| Crystal | Space group | System | Functional | Result | observed |
|---|---|---|---|---|---|
| tetragonal YCuNiGe2 | I-4m2, no. 119 | - | DFT (r2SCAN) | energy of formation -0.6 eV per atom | - |
| tetragonal Hf8W | I4/mmm, no. 139 | - | DFT (PBEsol) | energy of formation 0.1 eV per atom | - |
| tetragonal Co6SiSb | P4/mmm, no. 123 | -2.25% axial strain in the [001] direction | SevenNet-l3i5 (machine-learned potential) | energy relative to the unstrained cell 1.878 meV/atom; uniaxial stress, positive in tension -2.172 GPa | - |
| trigonal TiCo2NiSi5 | P3m1, no. 156 | - | DFT (PBEsol) | energy of formation -0.6 eV per atom | - |
| ZrV3Co4Ge4 | Pm | on the lattice of V3WCo4Ge4 | DFT (r2SCAN) | density of states within about 0.4 eV of the Fermi level 0.730 states/eV per atom | - |
| trigonal FeCo9Pt2 | P3m1, no. 156 | - | PET-OMat-S (machine-learned potential) | bulk modulus 166 GPa | - |
| orthorhombic PbZn3Se3Te | Imm2, no. 44 | with the lattice vectors of CdZn3Se3Te | GW (G0W0 from r2SCAN) | calculated smallest direct gap 1.624 eV | - |
| hexagonal SrCuSb | P63/mmc, no. 194 | - | WC | density of states within about 0.2 eV of the Fermi level 0.161 states/eV per atom | - |
| trigonal Pb2MnZnO2SeS | P3m1, no. 156 | - | hybrid DFT (HSE06) | calculated band gap 1.5 eV | - |
| 211 MAX phase V2AlC | - | (10-10)-plane biaxial strain: +2.25% | DFT (r2SCAN) | lattice constant c 13.41 Å; density 4.788 g/cm³; mean distance to the nearest neighbour 2.200 Å; shortest distance from V to its first shell of neighbours 2.008 Å; longest distance from V to its first shell of neighbours 2.034 Å; strain normal to the (10-10) plane -1.240 % | unstrained V2AlC (MAX phase, P63/mmc): a = 2.91, c = 13.1 Å (single crystal), density = 4.87 g/cm³ (single crystal, theoretical density from lattice constants) |
| rhombohedral NaNCO | R3m, no. 160 | under an applied pressure of 12 GPa | GW (G0W0 from PBE) | calculated band gap 7.9 eV | - |
| monoclinic MnO | Cm, no. 8 | - | DFT (PBEsol) | volume 12 Å³ per atom | MnO (Fm-3m): volume = 10.97 Å³/atom (diffraction) |
| CoIr3Ga4 | Im-3m | - | BEEF-vdW | volume 14 Å³ per atom | - |
| YCo2As2 | I4/mmm | - | hybrid DFT (HSE06) | density of states within about 0.2 eV of the Fermi level 0.257 states/eV per atom; spin polarisation near the Fermi level -3.81 %; largest spin moment on one atom 1.078 μB | - |
| trigonal V2Re7 | P-3m1, no. 164 | - | TM | volume 14 Å³ per atom | - |
| monoclinic Mo3S3SeTe2 | Cm, no. 8 | - | HSE06+D3(BJ) | calculated smallest direct gap 1.312 eV | - |